Simulation summary

When the V_W (q = 0) defect in ordered W0.5Mo0.5S0.5Se1.5 (space group P3m1) (24 atoms per supercell) is calculated with DFT-LDA (remark: doubtful: the moment doesn't fit the electron count, so bands are partly filled on this k-mesh), the net μ_spin per cell is 0.688 μB and the maximum atom-resolved spin moment is 0.072 μB.

We ran DFT (PBE) on the (11-20) surface of ZnSiN2 (space group R3m) (7.7 Å film) and found that its IP is 5.52 eV.

When the Ga_Si defect (site 2 of 2) in ZrSiC2 (space group P3m1) (sublattice concentration 1/8) is calculated with DFT (PBE), the substitution energy is 1.81 eV.

When the (11-20) ordered PbS0.5Te0.5 surface (space group R-3m) (8.9 Å thick) is calculated with r2SCAN meta-GGA, the IP is 4.83 eV.

When the In_Si defect in lanthanum gold silicide (LaAu2Si2) (space group I4/mmm) (doped at 1 in 10, biaxially strained by -1% in the (001) plane) is calculated with r2SCAN meta-GGA, the density of states N(E) averaged over approximately E_F ± 0.4 eV is 0.254 states/eV per atom.

When the (101) surface of tetragonal ZrOS (space group P4/nmm) (9.3 Å film) is calculated with r2SCAN meta-GGA, the CBM depth below vacuum is 3.94 eV.

We ran DFT (PBEsol) on Co2NiSi6 (space group Immm) and found that its lattice constant a is 3.760 Å, its unit-cell parameter b is 5.334 Å, its lattice parameter c is 11.30 Å, its ρ_calc is 5.058 g cm⁻³, its mean NN distance is 2.298 Å and its closest atom–atom distance is 2.293 Å.

We ran DFT (PBE) on the (010) intermetallic CoAgCu3 surface (space group Imm2) (5.5 Å thick) and found that its WF is 4.47 eV.

When the (110) intermetallic AlCu surface (space group P4/mmm) (18.0 Å thick) is calculated with DFT (PBEsol), the density of states N(E) averaged over approximately E_F ± 0.2 eV is 0.338 states/eV per atom.

When ordered In0.5Ga0.5N (space group Pmc21) is calculated with DFT (PBE), the volume per atom is 13.9 Å^3/atom.

We ran r²SCAN+SOC on Li9Bi2Sb (space group Immm) and found that its volume per atom is 18.3 Å^3/atom.

When the (100) intermetallic HfWNi4 surface (space group C2/m) (3.9 Å thick) is calculated with DFT (PBEsol), the WF is 4.91 eV.

When the (001) surface of calcium oxide (CaO) (11.9 Å thick) is calculated with PBE+D3(BJ) (remark: doubtful), the calculated smallest valence-to-conduction band gap at the same k-point is 3.576 eV. Measurements on bulk CaO (NaCl structure, Fm-3m) find a smallest direct gap of 6.88 eV (2 K, at X).

We ran r2SCAN meta-GGA on the V_Br (q = 0) defect (site 2 of 4) in ordered Hf0.5Zr0.5Br4 (space group P2) (30-site supercell, all Δμ = 0 relative to the elemental phases) (remark: doubtful: it includes the strain energy of another functional's geometry) and found that its defect formation enthalpy ΔH_f is 2.87 eV.

When the V_Ga (q = 0) defect (site 4 of 4) in gallium aluminum nitride (Ga2AlN3) (space group Cm) (24 atoms per supercell) is calculated with MS2, the calculated max. energy gap near E_F is 0.899 eV and the calculated energy gap between occupied and unoccupied states is 0.105 eV. Experiment gives Ga2AlN3 (alloy, P63mc) a band gap of 4.09 eV (film, photoluminescence peak).

When Ga substituting for Sn in Ti6BSn2 (space group P-62m) (1 in 6) is calculated with DFT (PBE), the lattice constant a is 7.132 Å, the lattice parameter c is 3.419 Å, the ⟨d_NN⟩ (dopant site, 9-fold coordination) is 2.791 Å and the relative change in volume per atom is -1.540 %.